[PBEsol] (1 1 0) rutile O2Ti surface (P42/mnm), 16.2 Å thick film: VBM depth below vacuum = 7.33 eV; vs observed: ionisation energy 8.2 eV ((110) face)